| Crystal | Space group | Case | Method | Result | observed |
|---|---|---|---|---|---|
| Ca2 I1 N1 | P6<sub>3</sub>/mmc | - | HSE | calculated min. direct gap 3.52 eV | - |
| F4 O1 Ru1 Sr1 | C2/c | - | a test of r2SCAN's magnetic order (no splitting calculated) | average altermagnetic spin splitting (HSE06) 0.000 eV | - |
| Li1 O1 Tl1 | P3m1 | - | r²SCAN | mean atomic volume 16.2 A^3/atom | - |
| Ni6 Ti1 Zr1 | P6<sub>3</sub>/mmc | - | r²SCAN | mean atomic volume 12.1 A^3/atom | - |
| LaZnSn | P63/mmc | - | r²SCAN | K<sub>0</sub> 64 GPa | - |
| B2 Cr1 V1 | Amm2 | - | PBEsol+DMFT at 600 K with a fixed double counting | magnetic-ion PDOS normalized to the total DOS at the poorer DMFT gap edge (0 when the gap is absent or determined by a wide band) 0.0 % | - |
| Co4 La1 Y1 | R3m | - | r²SCAN | mass per unit volume 7.93 g cm⁻³; formation energy ΔE<sub>cp</sub> relative to the most competing phases 130 meV atom⁻¹; cohesive energy E<sub>c</sub> 4.46 eV per atom; total density of states (TDOS) at E<sub>F</sub> 0.76 per eV per atom | - |
| Ga2 Ir1 Zn1 | P4<sub>2</sub>/mnm | - | HSE | calculated band gap 0.00 eV | - |
| Au2 Ba1 Sb2 Sr2 | Immm | - | GGA-PBE | mass per unit volume 7.01 g cm⁻³; formation energy ΔE<sub>cp</sub> relative to the most competing phases 22 meV atom⁻¹; cohesive energy E<sub>c</sub> 3.29 eV per atom; total density of states (TDOS) at E<sub>F</sub> 0.16 per eV per atom | - |
| Br6 In2 Zr1 | P4/mnc | - | r2SCAN+rVV10 | magnetic moment per atom 0.00 μ_B/atom | - |
| Mn3W2Cl12 | P31m | element: W | r2SCAN+U+V | average linear-response Hubbard U (r2SCAN) 2.83 eV; r2SCAN linear-response inter-site V averaged over the ligands 0.12 eV | - |
| Ba1 Ir1 Sb1 | I4<sub>1</sub>md | spin-unpolarized | r²SCAN | mass per unit volume 8.75 g cm⁻³; cohesive energy E<sub>c</sub> 4.56 eV per atom; total density of states (TDOS) at E<sub>F</sub> 0.441 per eV per atom | - |
| C1b MnCoSb | - | - | GGA-PBE | largest atomic magnetic moment 3.14 Bohr magnetons; μ<sub>0M</sub> 0.71 T; absolute spin polarisation at the Fermi level 97 %; ferromagnetic stabilization energy relative to the lowest competing magnetic order 116 meV per magnetic atom | saturation moment per atom 1.33 μB (C1b) |
| Ca3 Ga2 Ru2 Si4 | Immm | - | r²SCAN | cohesive energy E<sub>c</sub> 4.57 eV per atom; total density of states (TDOS) at E<sub>F</sub> 0.375 per eV per atom | - |
| Sb3 Si1 Ti3 Zr2 | P6<sub>3</sub>/mcm | - | r2SCAN+rVV10 | magnetic moment per atom 0.00 μ_B/atom | - |
| Na1 Se2 V1 | P2/c | - | GGA-PBE | mean atomic volume 21.0 A^3/atom | - |
| Cl2 Pd3 S4 | C2/m | - | r2SCAN+rVV10 | mass per unit volume 4.76 g cm⁻³; cohesive energy E<sub>c</sub> 3.61 eV per atom | - |
| Se5 Te4 | P3m1 | - | HSE | calculated band gap 0.26 eV | - |
| Ac1 O12 Sm2 V3 | I4<sub>1</sub>/amd | - | r²SCAN | mean atomic volume 14.8 A^3/atom | - |
| URePN | P4/nmm | - | r²SCAN | magnetic moment per atom 0.36 μ_B/atom | - |
| Ca2Ag3Al14 | R3m | - | r²SCAN | mass per unit volume 3.75 g cm⁻³; cohesive energy E<sub>c</sub> 3.42 eV per atom; total density of states (TDOS) at E<sub>F</sub> 0.419 per eV per atom | - |
| Au1 Mg3 | P6<sub>3</sub>cm | - | r²SCAN | mean atomic volume 19.9 A^3/atom | Au1 Mg3 (P-3c1): volume 19.96 Å³/atom (diffraction) |
| Ba1 F3 O2 Ta1 | P2<sub>1</sub> | - | r2SCAN+rVV10 | formation enthalpy -3.70 eV per atom | - |
| B1 Li1 O4 Si1 | I-4 | - | an optimally tuned hybrid | calculated band gap 10.70 eV | - |
| Br1 Cl2 Cs1 Sn1 | P4/mbm | - | HSEsol | calculated band gap 1.03 eV | Br1 Cl2 Cs1 Sn1 (alloy, Pm-3m): band gap 2.42 eV (diffuse reflectance) |
| F2 K2 O2 Sn1 | I4/mmm | - | HSE | calculated band gap 3.05 eV | - |
| Nb1 O6 V2 | P4<sub>2</sub>/mnm | transition: Curie | r2SCAN linear response, mean field | Curie temperature T<sub>C</sub> in the mean-field approximation (linear-response method) 480 K | - |
| Mo6 S8 Zn1 | P1 | - | r²SCAN | calculated band gap 0.00 eV | - |
| Ca3 La1 Sb1 Te3 | Pmma | - | r²SCAN | magnetic moment per atom 0.00 μ_B/atom | - |
| La3Ni2Si2B12 | I4/mmm | - | r²SCAN | modulus of rigidity 114.7 GPa; Young's modulus of elasticity 278 GPa | - |
| B4 Sc1 W3 | Pmm2 | - | r²SCAN | magnetic moment per atom 0.00 μ_B/atom | - |
| NaMg2Cd2P3 | R-3m | - | GGA-PBEsol | magnetic moment per atom 0.00 μ_B/atom | - |